Computed values

We ran DFT (PBEsol) on Na3InCo2O6 (C2/m) and found that its bulk modulus is 128 GPa.

We ran r2SCAN meta-GGA on a neutral vacancy on the Nb sublattice in ilmenite-type LiNbO3 (40-atom supercell, referenced to the pure elements) (remark: doubtful: it includes the strain energy of another functional's geometry) and found that its defect formation energy is 16.34 eV.

We ran r2SCAN+D3(BJ) on the (100) Ti3MoSi2C6 surface (C2) (thickness t = 9.7 Å) (remark: doubtful: it includes the strain energy of another functional's geometry) and found that its surface energy is 1.81 J/m².

We ran DFT-LDA on Pb2SnTiO6 (I4/m) (remark: doubtful: it includes the strain energy of another functional's geometry) and found that its energy of formation is -2.13 eV per atom.

We ran r2SCAN meta-GGA on a 2D sheet of In4Te2SeS (remark: doubtful) and found that its electron affinity is 4.00 eV.

When a 2D sheet of β-GaSe (P6_3/mmc) (2 ML) is calculated with r2SCAN+D3(BJ), the electron affinity is 3.64 eV. Measurements on GaSe (phase not stated) find an electron affinity of 3.35 eV.

When a neutral Sb-on-Al antisite in InAlSb2 (P-4m2) (32-atom cell, from the pure elements) is calculated with DFT-LDA (remark: doubtful: it includes the strain energy of another functional's geometry), the defect formation energy is 1.55 eV.

When AlGa2BN4 (Amm2) is calculated with PET-MAD-S 1.6+D3(BJ) (machine-learned potential) (remark: doubtful: the cell is unstable against strain in DFT), the elastic Debye temperature is 566.5 K.

When Hf2ZrCN2 (P3m1) is calculated with DFT (PBEsol), the lattice constant a is 3.225 Å and the lattice constant c is 7.873 Å.

We ran DFT (PBE) on ordered In0.5Ga0.5P (Pmn2_1) and found that its calculated smallest direct gap is 1.040 eV. In experiments on In0.5Ga0.5P (alloy, F-43m), the band gap is 1.9 eV (295 K).

We ran DFT-LDA on the (11-20) ordered Ga0.5Sc0.5N surface (R3m) (thickness t = 9.9 Å) and found that its calculated band gap is 1.72 eV.

When a slab model of the (11-20) surface of YAlO3 (around 11 angstroms thick, outermost oxygen swapped out for selenium) is calculated with DFT (PBE), the mean distance to the nearest neighbour is 2.009 Å, the height between the outermost atoms is 11.59 Å and the distance from a replaced site to the nearest atom of the rest of the film is 2.441 Å.

When HfZr2Ni3Sn3 (Imm2) is calculated with DFT (PBE), the lattice constant a is 4.341 Å, the lattice constant b is 13.02 Å, the lattice constant c is 6.138 Å, the density is 8.550 g/cm³, the mean distance to the nearest neighbour is 2.650 Å and the mean distance from Zr to its 4 nearest neighbours is 2.663 Å.

We ran PET-MAD-S 1.6+D3(BJ) (machine-learned potential) on Al3GaP4 (P63mc) and found that its energy of formation is -0.66 eV per atom.

When a P atom occupying a S lattice site (site 1 of 3) in ordered MoS1.5Se0.5 (P-3m1) (substituted fraction x = 1/18) is calculated with DFT-LDA (remark: doubtful), the net spin moment of the cell is 0.000 μB and the largest spin moment on one atom is 0.000 μB.

We ran DFT (PBE) on ScAu3 (P6_3/mmc) and found that its energy of formation is -0.60 eV per atom.

When the (001) B20 MnSi surface (P2_13) (thickness t = 8.9 Å) is calculated with r2SCAN meta-GGA (remark: doubtful: it includes the strain energy of another functional's geometry), the surface energy is 1.83 J/m².

When Te substituting for I in AgO4I (I-42m) (under -1% of biaxial strain in the (001) plane (on the ordered crystal's own axes), 25% Te) is calculated with HSE06 hybrid DFT (remark: doubtful), the calculated widest gap near the Fermi level is 1.029 eV, the net spin moment of the cell is 0.997 μB and the largest spin moment on one atom is 0.229 μB. As measured, undoped AgO4I (I41/a) has an optical gap of 1.69 eV (powder, direct, UV-vis diffuse reflectance).

We ran DFT (PBE) on Cs2CdClF3 (Immm) and found that its calculated band gap is 3.55 eV.

When Ni4SiGeO8 (F-43m) is calculated with r2SCAN meta-GGA (remark: doubtful), the largest spin moment on one atom is 1.656 μB.

When a sheet of NiSe (P4/nmm) (2 layers) is calculated with PBE+D3(BJ), the work function is 4.87 eV.

We ran DFT (PBE) on the (010) ordered Zr0.5Ti0.5Si2 surface (Amm2) (thickness t = 3.6 Å) (remark: doubtful: it includes the strain energy of another functional's geometry) and found that its surface energy is 2.03 J/m².

We ran DFT (PBEsol) on B1 MgO and found that its shear modulus (Hill average) is 126.7 GPa, its Young's modulus (Hill average) is 296.2 GPa, its elastic constant C11 is 294.1 GPa, its elastic constant C12 is 76.49 GPa, its elastic constant C44 is 140.3 GPa and its Poisson's ratio (Hill average) is 0.169. When it is measured, the shear modulus is 130 GPa, the Young's modulus is 332 GPa (298 K, Irtran 5), the C11 is 296.8 GPa (periclase, single crystal, 298 K), the C12 is 95.4 GPa (single crystal, 298 K), the C44 is 148 GPa (single crystal, 293 K, ultrasonic) and the Poisson's ratio is 0.18 (rock salt, 293 K).

We ran HSE06@PBE on the (110) diamond cubic Si surface (Fd-3m) (15.5-Å-thick slab passivated with hydrogen) and found that its ionization potential is 5.00 eV.